Simulation summary

## tetragonal Ta2VB2 (space group No. 127)
LDA results
heat of formation: -0.8 eV atom⁻¹

## HfTiNbCu (space group P4mm)
SevenNet-l3i5 (machine-learned potential) results
remark: doubtful: it relaxed to a cell whose proportions differ from the given one's by over 8%
heat of formation: -0.1 eV atom⁻¹

## monoclinic Ga2La2TeSe3 (space group No. 6)
PET-OMat-S (machine-learned potential) results
heat of formation: -1.3 eV atom⁻¹

## monoclinic Sn2Sb2Te4Se (space group No. 8)
HSE06 results
heat of formation: -0.2 eV atom⁻¹

## Sn7Si5C2 (space group R3m)
r2SCAN results
heat of formation: 0.6 eV atom⁻¹

## cubic PbPd2Mn (space group No. 225)
r²SCAN+rVV10 results
heat of formation: -0.3 eV atom⁻¹

## tetragonal La2In (space group No. 139)
PBEsol results
heat of formation: -0.4 eV atom⁻¹

## Ca2Br3F (space group Pn-3m)
PET-MAD-S 1.6 (machine-learned potential) results
heat of formation: -2.6 eV atom⁻¹

## baddeleyite-type NbNO (space group P21/c)
LDA results
heat of formation: -2.2 eV atom⁻¹

## Nb5Mo3 (space group P4/mmm)
PBEsol results
heat of formation: -0.1 eV atom⁻¹

## Mo3N (space group P-6m2)
rMS-RPBEl results
heat of formation: 0.0 eV atom⁻¹

## hexagonal V4SiC2P (space group No. 187)
PET-OMAD-S (machine-learned potential) results
heat of formation: -0.7 eV atom⁻¹

## rhombohedral copper indium disulfide (space group No. 160)
r2SCAN results
heat of formation: -0.6 eV atom⁻¹
experiment: CuInS2 (I-42d): formation enthalpy = -222 kJ/mol (give or take 0.034, from 902 to 1,110 K, by Knudsen-cell mass spectrometry)

## PtCuAgSb (space group F-43m)
LAK results
remark: doubtful: it includes the strain energy of another functional's geometry
heat of formation: 0.0 eV atom⁻¹

## MgBe2F6 (space group P-31m)
r²SCAN+rVV10 results
heat of formation: -3.5 eV atom⁻¹

## tetragonal Cr2La2O3Se2 (space group No. 139)
HSE06 results
remark: not the ground state
heat of formation: -2.4 eV atom⁻¹

## monoclinic NiCoV10 (space group No. 12)
r²SCAN+rVV10 results
heat of formation: -0.1 eV atom⁻¹

## LiAuSi2 (space group P-6m2)
PBEsol results
heat of formation: 0.6 eV atom⁻¹

## hexagonal MgNaAs (space group No. 187)
LDA results
heat of formation: -0.4 eV atom⁻¹

## triclinic Ra2Ba4As3I3 (space group No. 2)
PBEsol results
heat of formation: -1.5 eV atom⁻¹

## monoclinic K2H2Se (space group No. 15)
LDA results
heat of formation: -0.7 eV atom⁻¹

## trigonal AlIn2NP2 (space group No. 156)
MS0 results
heat of formation: -0.3 eV atom⁻¹

## Cu3Al3SiSe8 (space group P-4)
WC results
remark: doubtful: it includes the strain energy of another functional's geometry
heat of formation: -0.6 eV atom⁻¹

## rhombohedral aluminium monoselenide (space group No. 160)
PBEsol+D3(BJ) results
heat of formation: -0.6 eV atom⁻¹